Calculated properties

In the lab, Ta2O5 (Pmmm) shows a volume of 12.73 Å³/atom (diffraction).
Task: estimate the SevenNet-0+D3(BJ) (machine-learned potential) result for tantalum oxide (Ta₂O₅) in #139.
Answer: atomic volume 19.1 Å³ per atom

Task: estimate the DFT-PBEsol result for ZrTiCu2 in Cm (+1% uniaxial strain along [001]).
Answer: atomic volume 15.2 Å³ per atom

Q: What does DFT-PBE give for intermetallic MnFePt in #42 (-3% uniaxial deformation along [001])?
A: The atomic volume is 13.0 Å³ per atom.

Task: estimate the DFT-PBEsol result for HfSnSi₂O₈ in #119 (ε_biax = -1% in the (110) plane).
Answer: atomic volume 10.6 Å³ per atom

Q: What does DFT (LDA) give for intermetallic NiCu in #12 (-2.4% uniaxial deformation along [010])?
A: The atomic volume is 10.4 Å³ per atom.

Task: estimate the DFT-PBE result for ordered Si₀.₅Ge₀.₅ in #194.
Answer: atomic volume 18.4 Å³ per atom

Task: estimate the DFT-PBEsol result for Cd₂Hg₃Se₂Te₃ in #44 (ε_biax = +3% in the (001) plane).
Answer: atomic volume 32.5 Å³ per atom

Task: estimate the PBE+U result for copper iron oxide (Cu₅FeO₄) in #41.
Answer: atomic volume 12.7 Å³ per atom

Measurements on SnO2 (P42/mnm) find a volume of 11.97 Å³/atom (diffraction).
Q: What does rigid-ion Morse (force field) give for tin oxide (SnO₂) in #56?
A: The atomic volume is 18.0 Å³ per atom.

Task: estimate the DFT-PBE result for barium titanium lead oxide (Ba₂TiPbO₆) in #38 (ε_biax = -1.5% in the (001) plane).
Answer: atomic volume 14.8 Å³ per atom

Q: What does GFN1-xTB (tight binding) give for tungsten sulfide (WS₃) in #191?
A: The atomic volume is 27.6 Å³ per atom.

Task: estimate the PBE+U result for magnesium nickel manganese oxide (MgNi₃Mn₄O₁₂) in #204.
Answer: atomic volume 9.7 Å³ per atom

Task: estimate the DFT-PBE result for intermetallic NiW₂ in #225.
Answer: atomic volume 16.1 Å³ per atom

Task: estimate the PET-OMAD-S (machine-learned potential) result for Cu2InAlTe4 in I-4 (+1.2% uniaxial strain along [110]).
Answer: atomic volume 28.5 Å³ per atom

Task: estimate the DFT-PBE result for FeCoSi in P-3m1.
Answer: atomic volume 10.9 Å³ per atom

Q: What does DFT-PBE give for barium titanium tin oxide (Ba₃Ti₂SnO₉) in #65 (ε_biax = +2% in the (001) plane)?
A: The atomic volume is 14.0 Å³ per atom.

Task: estimate the MACE-MPA-0 (machine-learned potential) result for TiMoN2 in P-3m1 (at 5 GPa).
Answer: atomic volume 9.8 Å³ per atom

Task: estimate the DFT (LDA) result for InSc2AlO6 in R3 (+1% biaxial strain in the (0001) plane).
Answer: atomic volume 10.8 Å³ per atom

Q: What does rigid-ion Morse (force field) give for GeSi2O6 in C222?
A: The atomic volume is 14.9 Å³ per atom.

Q: What does RPBE give for Fe3GaN in Pm-3m (remark: doubtful: a missing or small moment may come from starting with too little spin, or none)?
A: The atomic volume is 10.7 Å³ per atom.

Q: What does GFN1-xTB (tight binding) give for titanium molybdenum sulfide (TiMo₃S₈) in #187 (ε_biax = -3% in the (0001) plane) (remark: doubtful: it relaxed to a cell whose proportions differ from the given one's by over 8%)?
A: The atomic volume is 16.9 Å³ per atom.

Q: What does DFT (LDA) give for KCuH₂O₂ in #5?
A: The atomic volume is 12.3 Å³ per atom.

Task: estimate the GFN1-xTB (tight binding) result for GaAlAs2 in Cm (P3m1 order).
Answer: atomic volume 22.8 Å³ per atom

As measured, NiFe (P4/mmm) has a volume of 11.49 Å³/atom (diffraction).
Q: What does EAM (force field) give for NiFe in C2/m?
A: The atomic volume is 11.4 Å³ per atom.